gray tin (Sn) by PBE+D3(BJ) => bulk modulus B 37 GPa [experimental value: bulk modulus = 42.6 GPa (α (diamond cubic))]
ZrSn2S4Se2 in P3m1 by PET-OMat-S+D3(BJ) (machine-learned potential) => C44 11.04 GPa, Poisson's ratio from the Hill-averaged bulk and shear moduli 0.259
In₄Al₄N₅P₃ in Pm, #6, at the lattice parameters of Ga₄Al₄N₅P₃ by PBE => average nearest-neighbour interatomic distance 1.991 angstrom, average distance from the In site to its first coordination shell 2.129 angstrom
Ag₃PO₄ in C2/c, #15 by MACE-MPA-0 (machine-learned potential) => volume per atom 15 Å³ per atom [experimental value: Ag3PO4 (P-43n): volume = 13.68 Å³/atom (diffraction)]
PbSi2 in C2/m, +1.6% biaxial strain in the (001) plane by PBE => longest Pb–X distance (X = first-shell neighbor) 3.018 angstrom, lattice strain perpendicular to the (001) planes -1.130 %
TaV2W3 in Cmmm, +1.5% uniaxial strain along [100] by LDA => unit-cell parameter a 3.147 angstrom, b lattice parameter 4.424 angstrom, lattice parameter c 12.82 angstrom, crystallographic density D_x 15.52 g cm⁻³, average nearest-neighbour interatomic distance 2.613 angstrom, shortest center-to-vertex distance in the V coordination polyhedron 2.592 angstrom
Nb2WMoS8 in P3m1, +3% biaxial strain in the (0001) plane by LDA (remark: doubtful) => density of states within about 0.4 eV of the Fermi energy 0.372 states/eV per atom
RbAgCuBr4 in P42/mmc, -1% biaxial strain in the (100) plane by RPBE => volume per atom 37 Å³ per atom
In₂GaAlS₆ in Cm, #8, +2% isotropic strain within the (010) plane by HSE06@PBE => computed bandgap 1.9 eV
In₂GaAs₃ in P6₃mc, #186, +1% isotropic strain within the (0001) plane by PBE => volume per atom 28 Å³ per atom
Hf₂CN in P4/mmm, #123, -1.6% isotropic strain within the (001) plane by PBEsol (remark: without LO-TO splitting) => highest phonon wavenumber at q = 0 (without LO–TO splitting) 594 1/cm
TaNb3CB3 in R3m by MACE-MPA-0 (machine-learned potential) => isotropic shear modulus μ (Hill approximation) 184.9 GPa, Hill-averaged Young's modulus 458.5 GPa, C11 528.7 GPa, C12 163.4 GPa, C13 194.0 GPa, C33 484.0 GPa
ScGe₂InTe₅ in P3m1, #156 by r²SCAN (remark: doubtful) => density of states within about 0.2 eV of the Fermi energy 0.109 states/eV per atom
SnGe₃O₈ in R3̄, #148 by TPSS => computed bandgap 1.3 eV
GeSi₂O₆ in C222, #21 by r2SCAN+D3(BJ) (remark: doubtful: it includes the strain energy of another functional's geometry) => formation energy per atom -2.5 eV/atom
SiSn in Pmm2, #25 by PBE (remark: doubtful: it includes the strain energy of another functional's geometry) => formation energy per atom 0.2 eV/atom
K₂Sn₂CS in P3m1, #156 by PBE => unit-cell parameter a 3.743 angstrom, lattice parameter c 12.70 angstrom, crystallographic density D_x 3.877 g cm⁻³, average nearest-neighbour interatomic distance 2.689 angstrom, shortest center-to-vertex distance in the C coordination polyhedron 2.281 angstrom, longest C–X distance (X = first-shell neighbor) 2.281 angstrom
CuAu-ordered AlGaN₂ in P4̄m2, #115, +2% equibiaxial strain in (001), other strain components zero by r2SCAN+D3(BJ) => energy difference ΔE with respect to the unstrained lattice 11.98 meV atom⁻¹, average of the two in-plane principal stresses (tension taken as positive) 8.539 GPa
Pt₂Cu₃ in P3̄m1, #164 by SevenNet-0 (machine-learned potential) => volume per atom 16 Å³ per atom
MgTiO₃ in C2/m, #12, +3% isotropic strain within the (001) plane by PBE => longest Mg–X distance (X = first-shell neighbor) 2.000 angstrom, lattice strain perpendicular to the (001) planes -2.698 %
InGaTe₂ in P3m1, #156 by LDA => formation energy per atom -0.3 eV/atom
Al₂AsSb in R3m, #160, +1.5% equibiaxial strain in (0001), other strain components zero by PBE+D3(BJ) => energy difference ΔE with respect to the unstrained lattice 4.922 meV atom⁻¹, average of the two in-plane principal stresses (tension taken as positive) 2.108 GPa
HfZrN2 in P-6m2, -1.6% biaxial strain in the (0001) plane by TPSS => density of states within about 0.2 eV of the Fermi energy 0.266 states/eV per atom
InAlAsSb in R3m, on the lattice of GaAlAsSb by LDA (remark: without LO-TO splitting) => highest phonon wavenumber at q = 0 (without LO–TO splitting) 395 1/cm
Cd4HgTe5 in I-4, +2% biaxial strain in the (001) plane, other dimensions held by Stillinger-Weber (force field) => energy difference ΔE with respect to the unstrained lattice 7.793 meV atom⁻¹, average of the two in-plane principal stresses (tension taken as positive) 1.771 GPa
K₆Si₂O₇ in P2₁/c, #14, +3% isotropic strain within the (100) plane by CHGNet 0.3.0+D3(BJ) (machine-learned potential) => volume per atom 18 Å³ per atom [experimental value: unstrained K6Si2O7 (P21/c): volume = 17.05 Å³/atom (diffraction)]
Cu₂Mn₃VO₈ in R3̄m, #166 by PBEsol => volume per atom 10 Å³ per atom
In₂AlSbAs₂ in Imm2, #44, at the lattice parameters of In₂GaSbAs₂ by PBEsol (remark: doubtful: the gap is so narrow that the bands may be crossed or inverted) => computed bandgap 0.1 eV
GeCrO₃ in P1̄, #2 by PBE+U => unit-cell parameter a 4.970 angstrom, b lattice parameter 5.087 angstrom, lattice parameter c 5.448 angstrom
BaAlAsO₃F₂ in P6̄2c, #190 by PBEsol => volume per atom 14 Å³ per atom
gamma-TiAl by PBEsol => volume per atom 16 Å³ per atom
Sc₂Ni₂Sn in P4/mbm, #127, under uniaxial strain of +1.5% in the [001] direction by PBE => unit-cell parameter a 7.079 angstrom, lattice parameter c 3.454 angstrom, crystallographic density D_x 6.255 g cm⁻³, average nearest-neighbour interatomic distance 2.627 angstrom, shortest center-to-vertex distance in the Sc coordination polyhedron 2.691 angstrom, longest Sc–X distance (X = first-shell neighbor) 2.724 angstrom [experimental value: unstrained Sc2Ni2Sn (P4/mbm): a = 7.093, c = 3.38 Å (diffraction)]